{"formula": "AuCu₂Fe", "sg": "R3̄m, #166", "xc": "DFT (LDA)", "E_form [eV per atom]": 0.2}
{"formula": "In₃CuSr", "sg": "I4mm, #107", "xc": "TM", "average DOS within approximately ±0.2 eV of the Fermi level [states/eV per atom]": 0.381}
{"formula": "SnPbSe₂", "sg": "Amm2, #38", "xc": "r²SCAN+rVV10", "length of lattice vector a [Å]": 4.324, "lattice parameter b [Å]": 4.271, "c [Å]": 11.91, "crystallographic density Dx [g/cm^3]": 7.306, "average nearest-neighbour interatomic distance [Å]": 2.765}
{"formula": "HfO3", "sg": "Cmcm", "case": "+1% biaxial strain in the (010) plane", "xc": "optB88-vdW", "remark": "doubtful", "hole effective mass mh* harmonically averaged over directions [m0]": 3.106}
{"formula": "AlZnAsSe", "sg": "R3m, #160", "xc": "DFT-PBEsol", "volume per atom [Å³/atom]": 23}
{"formula": "NiPdPtFe₅", "sg": "Amm2, #38", "case": "(001) in-plane biaxial strain of -0.5%", "xc": "DFT-PBEsol", "volume per atom [Å³/atom]": 12}
{"formula": "Cd₅S₃Se₂", "sg": "Immm, #71", "case": "sheared by +1.5% between the [001] and [100] axes", "xc": "DFT (r2SCAN)", "strain energy per atom [meV atom⁻¹]": 0.603, "τ [GPa]": 0.598}
{"formula": "Ga₂Au₂Sr", "sg": "Fddd, #70", "case": "lattice fixed to that of SrRh₂Ga₂", "xc": "HSEsol", "calculated band gap Eg [eV]": 0.0}
{"formula": "C₃H₂₀N₄Te₁₀", "sg": "Fmm2, #42", "xc": "DFT (LDA)", "electron band mass [m0]": 0.96}
{"formula": "Al₂InSb₃", "sg": "Imm2, #44", "xc": "SevenNet-0+D3(BJ) (machine-learned potential)", "GH [GPa]": 14.47, "isotropic Young's modulus in the Voigt–Reuss–Hill (VRH) scheme [GPa]": 39.61, "Poisson's ratio (Voigt–Reuss–Hill average)": 0.368, "Vickers hardness predicted by an empirical model [GPa]": 2.186, "polycrystalline longitudinal sound velocity [km s⁻¹]": 3.819, "transverse wave speed cT in a polycrystalline solid [km s⁻¹]": 1.743}
{"formula": "Co₂Ta", "sg": "Fd3̄m, #227", "case": "at p = 12 GPa", "xc": "DFT-PBEsol", "volume per atom [Å³/atom]": 12, "experiment": "Co2Ta (Fd-3m) at ambient pressure: volume 12.59 Å³/atom (diffraction)"}
{"formula": "Cd2ScBiO6", "sg": "R3", "xc": "DFT (LDA)", "remark": "doubtful: it includes the strain energy of another functional's geometry", "E_form [eV per atom]": -1.9}